DFT results

crystal, space group, system, method, remark, result, experiment
LaNa₂CsI₆, "R3, #146", -, PBEsol, -, lowest Γ-point phonon frequency excluding acoustic modes (imaginary reported as negative) 24.73 cm⁻¹; one-third of the trace of the high-frequency dielectric tensor 3.576; zero-frequency electronic refractive index (directional average) 1.891; ne − no 0.004, -
CrHf₂N, "R3̄m, #166", -, PET-OMat-S (machine-learned potential), -, heat of formation -0.66 eV per atom, -
TaKAs₂, "I4̄2d, #122", +1.6% biaxial strain in the (001) plane, HSE06, -, average volume per atom 34.4 Å^3/atom, -
SnNi₆W, "P4/mmm, #123", -, r²SCAN, without LO-TO splitting, highest optical phonon frequency at Γ 265 cm⁻¹, -
Ti4NbCu3, P4/mmm, -, HSE06, -, net magnetic moment μ 0.45 Bohr magnetons per atom, -
fluorite-type Al₂Pt, -, -, EAM (force field), -, average volume per atom 16.9 Å^3/atom, volume = 17.20 Å³/atom (diffraction)
Ga₂TeS, "P6₃mc, #186", +0.8% biaxial strain in the (0001) plane, DSH, -, "calculated direct gap Eg,dir 1.823 eV", -
AlGaSi2O6, P31m, -, LDA, -, me* 1.13 m₀, -
Cs2La2ZnCdSe6, Amm2, on the lattice of Cs2La2ZnCdTe6, ωB97X, -, calculated band gap Eg 7.19 eV, -
FePt₂Ni, "P4/mmm, #123", -, r²SCAN, -, density 15.49 g/cm3; average nearest-neighbour interatomic distance 2.651 Å; average bond length from Ni to its 12 closest atoms 2.676 Å; average bond length from Pt to its 12 closest atoms 2.676 Å, density = 15.39 g/cm³ (ferronickelplatinum)
LiNa₃Se₂, "P4̄m2, #115", -, MACE-MPA-0 (machine-learned potential), -, heat of formation -1.09 eV per atom, -
WTa₅, "P3̄m1, #164", -, r²SCAN, -, average volume per atom 17.6 Å^3/atom, -
SnZrSe₂Te₂, "P2/m, #10", -, rVV10, -, density of states within about 0.2 eV of the Fermi energy 0.441 states/eV per atom; GH 11.08 GPa; Young's modulus (Voigt–Reuss–Hill average) 29.85 GPa; Poisson's ratio νH in the Hill approximation 0.346, -
Ti₅Te, "Cmmm, #65", at 16 GPa, PET-OMAD-S (machine-learned potential), -, average volume per atom 15.1 Å^3/atom, -
PtV₃N, "Pm3̄m, #221", -, HSE12s, -, average volume per atom 11.6 Å^3/atom, -
AlSc₃C, "Cmmm, #65", -, HSE06, -, average volume per atom 18.4 Å^3/atom, -